Simulation summary

Formula	Space group	System	Method	Remark	Result	measured
cubic potassium hexachlorotellurate	-	-	r²SCAN	-	crystal density 2.64 g/cm³; energy relative to competing phases 18 meV atom⁻¹; atomisation energy per atom 2.75 eV per atom	K2TeCl6 (phase not stated): density 2.645 g/cm³
FeTlF$_6$	R$\bar{3}$, No. 148	-	r2SCAN+U	-	formation energy -2.31 eV per atom	-
rock-salt zinc telluride	-	-	PBE	-	atomic volume 24.0 Å3/atom	ZnTe (F-43m): volume 28.08 Å³/atom (diffraction)
CeHg2	P6/mmm	-	PBE	-	maximum on-site magnetic moment 1.14 Bohr magnetons; μ$_{0M}$ 0.21 T; magnitude of the spin polarization at the Fermi level 74 %; magnetic energy difference ΔE = E$_{other}$ − E$_{FM}$ (lowest-energy other order) 0.0 meV per magnetic atom	-
CuCoSc2O6	R3	-	r2SCAN+rVV10	-	atomic volume 10.1 Å3/atom	-
IrFeTi$_2$	Fm$\bar{3}$m, No. 225	-	r²SCAN	-	crystal density 10.03 g/cm³; atomisation energy per atom 5.96 eV per atom; total density of states (TDOS) at E$_F$ 0.476 per eV per atom	-
Ni$_5$Pr	P6/mmm, No. 191	-	r²SCAN	4f moments left out	magnetization M 0.31 μ_B/atom	-
uranyl oxide	P2$_1$2$_1$2$_1$, No. 19	-	r2SCAN+rVV10	-	crystal density 8.99 g/cm³; energy relative to competing phases -82 meV atom⁻¹; atomisation energy per atom 6.88 eV per atom	density 8.85 g/cm³ (η, X-ray)
RuCrSr$_2$O$_6$	Cmc2$_1$, No. 36	double counting: following, kelvin: 600	PBEsol+DMFT at 600 K, paramagnetic	-	DMFT gap in the paramagnetic phase 0.8 eV; max. long-lived local moment m$_z$ (DMFT, PM phase) 2.7 Bohr magnetons; maximum instantaneous local moment along a single axis (DMFT) 2.97 Bohr magnetons	-
SrRaTe$_4$	I422, No. 97	-	r2SCAN+rVV10	-	formation energy -1.32 eV per atom	-
aluminum antimonate	Pnc2, No. 30	-	PBE	-	formation energy -2.00 eV per atom	-
disodium disulfate	P1, No. 1	-	PBEsol	-	calculated E$_g$ 5.20 eV	-
Ti$_3$Hf$_2$S$_2$	C2/m, No. 12	-	r²SCAN	-	atomic volume 16.5 Å3/atom	-
V$_2$Cs$_3$Cl$_9$	P$\bar{3}$m1, No. 164	-	r2SCAN+rVV10	-	maximum on-site magnetic moment 1.69 Bohr magnetons; μ$_{0M}$ 0.00 T; magnetic energy difference ΔE = E$_{other}$ − E$_{FM}$ (lowest-energy other order) -4 meV per magnetic atom	-
potassium germanium bromide	P2$_1$3, No. 198	-	r²SCAN	-	magnetization M 0.00 μ_B/atom	-
Co$_2$O$_5$P	I4$_1$/amd, No. 141	-	PBE	-	maximum on-site magnetic moment 2.46 Bohr magnetons; μ$_{0M}$ 0.00 T; magnitude of the spin polarization at the Fermi level 0.0 %; magnetic energy difference ΔE = E$_{other}$ − E$_{FM}$ (lowest-energy other order) -150 meV per magnetic atom	-
CoTiAs	P$\bar{6}$2m, No. 189	-	r²SCAN	-	magnetization M 0.00 μ_B/atom	-
Pd$_2$CsF$_5$	Imma, No. 74	-	r²SCAN	-	maximum on-site magnetic moment 1.35 Bohr magnetons; μ$_{0M}$ 0.00 T; magnetic energy difference ΔE = E$_{other}$ − E$_{FM}$ (lowest-energy other order) -26 meV per magnetic atom	-
LaNiBN	P4/nmm	-	r²SCAN	-	magnetization M 0.00 μ_B/atom	-
Ni$_4$Hf$_3$Si$_4$	Immm, No. 71	-	r²SCAN	-	rigidity modulus 122 GPa; Young modulus 301 GPa	-
ScTiCo2H6	Amm2	-	r²SCAN	-	magnetization M 0.30 μ_B/atom	-
Cu$_{10}$Ir$_5$Os$_2$Ta$_3$	P4/mmm, No. 123	-	PBE	-	crystal density 15.28 g/cm³; energy relative to competing phases 56 meV atom⁻¹; atomisation energy per atom 5.87 eV per atom; total density of states (TDOS) at E$_F$ 0.44 per eV per atom	-
lacunar spinel V$_4$GaS$_8$	F$\bar{4}$3m, No. 216	-	r²SCAN	-	atomic volume 17.6 Å3/atom	volume 17.34 Å³/atom (diffraction)
C$_5$H$_7$S$_2$Cl	Pnma, No. 62	-	r2SCAN+D4	-	crystal density 1.60 g/cm³; energy relative to competing phases 83 meV atom⁻¹	-
manganese dihydride	Fm$\bar{3}$m, No. 225	-	r²SCAN	-	atomic volume 6.2 Å3/atom	-
Th$_7$Sb$_4$Te$_8$	Pm, No. 6	-	HSE06	-	calculated E$_g$ 0.00 eV	-
ScP3O9	Cc	-	r2SCAN+rVV10	-	atomic volume 12.9 Å3/atom	ScP3O9 (I-43d): volume 14.24 Å³/atom (diffraction)
Zr$_2$Mn$_7$S$_{11}$	C2/m, No. 12	-	r2SCAN+rVV10	-	atomic volume 18.9 Å3/atom	-
cubic double perovskite OsCaBa$_2$O$_6$	-	-	r²SCAN	-	crystal density 6.82 g/cm³; energy relative to competing phases -63 meV atom⁻¹; atomisation energy per atom 5.67 eV per atom; total density of states (TDOS) at E$_F$ 0.52 per eV per atom	-
TcTiPb$_2$O$_6$	C2/m, No. 12	-	r²SCAN	-	magnetization M 0.00 μ_B/atom	-
WTeS	R3m	-	HSE06	-	calculated direct gap E$_g$^dir 2.03 eV	-
E-phase NiTiSi	-	-	PBE	-	crystal density 5.64 g/cm³; energy relative to competing phases -83 meV atom⁻¹; atomisation energy per atom 5.72 eV per atom; total density of states (TDOS) at E$_F$ 0.15 per eV per atom	-